Calculated properties

formula & space group & case & measured & theory & remark & result \\
\hline
Sn₂NbSr₃O₉ & P3̄m1, #164 & - & - & HISS & doubtful: a missing or small moment may come from starting with too little spin, or none & calculated band gap 0.00 eV \\
MgCdSSe & P4̄m2, #115 & - & - & r2SCAN meta-GGA & - & volume 25.7 Å³/atom \\
1T-vanadium disulfide & - & -1.2% uniaxial strain along [11-20] & - & DFT-LDA & - & magnetic moment 0.00 μB/atom \\
MgRbK₃As₂ & R3m, #160 & - & - & DFT (PBEsol) & - & elastic Debye temperature 170.7 K \\
Ba3Lu4O9 & R32 & - & Ba3Lu4O9 (R3): volume 16.24 Å³/atom (diffraction) & r2SCAN meta-GGA & - & volume 16.2 Å³/atom \\
ZrHf₂Mg & P4mm, #99 & - & - & PET-MAD-S 1.6 (machine-learned potential) & - & elastic constant C44 53.08 GPa; Poisson's ratio (Hill average) 0.347; longitudinal speed of sound in a polycrystal 3.250 km/s; transverse speed of sound in a polycrystal 1.571 km/s; elastic Debye temperature 186.2 K \\
lithium tetraiodoaluminate & I4̄, #82 & -1.5% biaxial strain in the (100) plane, other dimensions held & - & TM & doubtful: the cell isn't fully relaxed & energy relative to the unstrained cell 1.729 meV/atom; mean in-plane stress, positive in tension -0.372 GPa \\
Hg₃AuPt₂ & P4/mmm, #123 & at 3 GPa & - & HSE06 hybrid DFT & - & volume 17.8 Å³/atom \\
Bi₃SbSe₂Te₄ & Pm, #6 & - & - & PET-OMAD-S+D3(BJ) (machine-learned potential) & - & formation energy -0.27 eV/atom \\
ScAlN2 & R3m & - & - & GW (G0W0 from PBE) & - & calculated band gap 4.09 eV \\
TaK₃O₈ & I4̄2m, #121 & on the lattice of Rb3TaO8 & - & SCAN & - & calculated band gap 3.73 eV \\
IrSb & P63/mmc & - & - & HSE06 hybrid DFT & doubtful: it includes the strain energy of another functional's geometry & formation energy -0.37 eV/atom \\